Computed values

SnWO5 (Pmc21), +1% uniaxial strain along [001] / HSE06@PBE / computed E_gap 3.35 eV
HfGeO4 (Pmmn) / DFT-PBE / lowest optical phonon frequency at Γ (imaginary shown as negative) -123.6 cm⁻¹
orthorhombic Sb2Se3, -0.75% biaxial strain in the (100) plane / r²SCAN+D3(BJ) / maximum distance from Sb to its first-shell neighbors 2.992 Å / (100) out-of-plane strain 0.756 %
orthorhombic AsN (Cmc2_1) / rev-vdW-DF2 / crystal density 4.969 g/cm3 / mean NN distance 1.912 Å / a-axis length 2.975 Å / b lattice parameter 10.15 Å / lattice parameter c 3.938 Å / mean N-site bond distance (CN = 3) 1.927 Å
La2CoHfO6 (P4/mmm) / RPBE (remark: doubtful: it includes the strain energy of another functional's geometry) / ΔH_f -2.60 eV per atom
hexagonal InGaSSe (P-6m2), +2% biaxial strain in the (0001) plane / PBE+D3(BJ) / computed E_gap 0.25 eV
rhombohedral CaCN2 (R-3m), +3% shear strain between [0001] and [1-100] / PET-OMAD-S (machine-learned potential) / energy difference ΔE with respect to the unstrained lattice 0.278 meV/atom / shear stress 0.210 GPa
2H-WS2 (P6_3/mmc) / DFT (r2SCAN) / computed smallest direct gap 1.925 eV [expt.: smallest direct gap 1.97 eV (roughly, as the A exciton's energy, at an unstated temperature, by spectroscopic ellipsometry, on exfoliated multilayer flakes)]